Calculated properties

According to vdW-DF2, K₂ClBr (R3̄m, #166) (under biaxial strain of -1% in the (0001) plane) has a V/N of 34.5 Å³/atom.

According to DFT-PBE, Ni₂PrGe₃ (I4/mmm, #139) has a V/N of 17.5 Å³/atom.

According to DFT-PBE, AlN (under uniaxial strain of -4.5% in the [112̄0] direction) has a V/N of 10.4 Å³/atom. When unstrained AlN (P63mc) is measured, the volume is 10.43 Å³/atom (diffraction).

According to DFT-PBE, T2-phase NbNaO₃ has a V/N of 12.2 Å³/atom. Measurements on NbNaO3 (Pbcm) find a volume of 11.88 Å³/atom (diffraction).

According to SevenNet-l3i5 (machine-learned potential), PbZrS (P4/nmm, #129) (at 1 gigapascals) has a V/N of 20.9 Å³/atom.

At the DFT-PBE level, NiAgCu2 (R3m) (+2% uniaxial strain along [0001]) shows a V/N of 13.4 Å³/atom.

According to DFT (LDA), GaN (P6̄m2, #187) (remark: doubtful: it relaxed to a cell whose proportions differ from the given one's by over 8%) has a V/N of 12.6 Å³/atom. Measurements on GaN (P63mc) find a volume of 11.52 Å³/atom (diffraction).

According to PET-OMAD-S (machine-learned potential), PtPdTe₂ (P3̄m1, #164) has a V/N of 21.4 Å³/atom.

At the vdW-DF-cx level, W₄S₅Te₃ (P3m1, #156) (under uniaxial strain of -1% in the [11̄00] direction) shows a V/N of 20.1 Å³/atom.

According to PBE+U, Ga₈CrEu₂ (P4/mmm, #123) has a V/N of 20.7 Å³/atom.

According to DFT-PBEsol, B2 AlNi (Pm3̄m, #221) has a V/N of 11.7 Å³/atom. In experiments on it, the volume is 11.96 Å³/atom (diffraction).

According to PET-MAD-S 1.6 (machine-learned potential), B2 AlRu (under biaxial strain of +1.5% in the (111) plane) has a V/N of 13.5 Å³/atom. As measured, unstrained AlRu (Pm-3m) has a volume of 13.39 Å³/atom (diffraction).

At the PET-OMat-S (machine-learned potential) level, MoSiC2 (P63mc) shows a V/N of 11.6 Å³/atom.

At the SevenNet-0 (machine-learned potential) level, clinopyroxene MgGeO3 (C2/c) shows a V/N of 11.3 Å³/atom. When MgGeO3 (C2/c) is measured, the volume is 10.88 Å³/atom (293 K, diffraction).

At the optB86b-vdW level, Al4TeSeS2 (P3m1) shows a V/N of 24.8 Å³/atom.

According to DFT-PBE, Ga₅P₃As₂ (R3m, #160) has a V/N of 22.0 Å³/atom.